Simulation summary

HSE06 predicts that VPt2Ag (P4/mmm) has a computed band gap Eg of 0.00 eV.
PBEsol gives BaPtSeO6 (P312) a B0 of 110 GPa.
PBEsol gives LaNi2Si2 (I4/mmm) a crystal density of 6.538 g/cc, an average nearest-neighbour interatomic distance of 2.486 angstrom, a lattice parameter along the a axis of 4.066 angstrom, a cell length c of 9.601 angstrom and a mean distance d_avg of the 16 nearest atoms from the La site of 3.146 angstrom. In the lab, it shows a = 4.112, c = 9.712 Å (polycrystal, Guinier powder X-ray diffraction).
MS2 gives W2Ir3Zn (P4/mmm) a cell volume per atom of 14.2 Å³ per atom.
r2SCAN+rVV10 gives ZrTiC (Pmmn) a mean density of states in a window of roughly ±0.2 eV centred on EF of 0.657 states/eV per atom.
PBEsol+DMFT gives VAu (P4/nmm) (16 GPa) a computed band gap Eg of 0.00 eV.
HISS predicts that ZrPtPd2 (Cmcm) has a mean density of states in a window of roughly ±0.2 eV centred on EF of 0.201 states/eV per atom.
WC gives Dy2CuAu (Fm-3m) (+3% shear strain between [110] and [001]) a mean density of states in a window of roughly ±0.2 eV centred on EF of 8.229 states/eV per atom, an average band velocity magnitude at EF of 0.402 10⁵ m/s, a degree of spin polarisation around EF of -93.61 % and a maximum atom-resolved spin moment of 4.700 μB.